Computed values

Formula  Symmetry  Case  Theory  Remark  Result  lab value
TiTaC₂  R3̄m  -  DFT-PBE  -  near-Fermi-level density of states (DOS, window half-width ≈ 0.2 eV) 0.295 states/eV per atom; mean Fermi speed 6.818 10⁵ m/s  -
SnSe  -  nanosheet  DFT-PBE  doubtful  average electron effective mass 0.13 m_0  -
cristobalite-like BPO₄  -  under uniaxial strain of -0.5% in the [100] direction  DFT-r2SCAN  -  unit-cell parameter c 6.675 Å; crystal density 2.795 g/cm³; mean distance to the closest neighbouring atom 1.474 Å; average lateral strain 0.007 %  unstrained BPO4 (I-4): density 2.81 g/cm³; unstrained BPO4 (tetragonal, ordered low-cristobalite superstructure, I-4): a = 4.338, c = 6.651 Å (293 K, powder X-ray diffraction with LaB6 standard)
ZnTe  F-43m  -  MACE-MPA-0 (machine-learned potential)  -  polycrystalline longitudinal sound velocity 3.702 km/s; isotropic aggregate VS 1.955 km/s; ΘD (elastic) 209.7 K  longitudinal speed of sound 3.8 km/s (298 K), Debye temperature 223 K
ordered CuS₀.₅Se₀.₅  P3m1  biaxial ε∥ = -1.5%, (0001) plane  DFT (LDA)  -  lattice parameter a 3.728 Å; unit-cell parameter c 16.79 Å; crystal density 5.870 g/cm³; mean distance to the closest neighbouring atom 2.234 Å; minimum first-shell distance around Cu 2.184 Å; maximum distance from Cu to its first-shell neighbors 2.330 Å  -
hexagonal diamond Si  -  -  DFT-r2SCAN  -  atomic volume 20 Å^3/atom  Si (Fd-3m): volume 20.02 Å³/atom (300 K, diffraction)
TiSi  Cmmm  under uniaxial strain of +1% in the [010] direction  MACE-MPA-0 (machine-learned potential)  -  lowest zone-center optical phonon frequency (negative if imaginary) 141.8 cm⁻¹  -
Mg4TiSnO8  F-43m  +1.5% shear strain between [110] and [001]  DFT-r2SCAN  -  theoretical minimum vertical band gap 3.670 eV  -
MoPd₂NiGe₂  P4̄m2  -  DFT-PBEsol  -  near-Fermi-level density of states (DOS, window half-width ≈ 0.2 eV) 1.056 states/eV per atom  -
MgCdPI  P3m1  biaxial ε∥ = +1%, (0001) plane  GW (G0W0@PBE)  -  theoretical band gap Eg 1.1 eV  -
PtPd₃Ge₂Si₂  Pm  applied [010]–[001] shear of +4.5%  DFT-r2SCAN  -  mean distance to the closest neighbouring atom 2.440 Å; minimum first-shell distance around Si 2.406 Å; maximum distance from Si to its first-shell neighbors 2.994 Å  -
Ge2SSe  -  sheet  DFT (LDA)  -  ionization potential (IP) 4.5 eV  -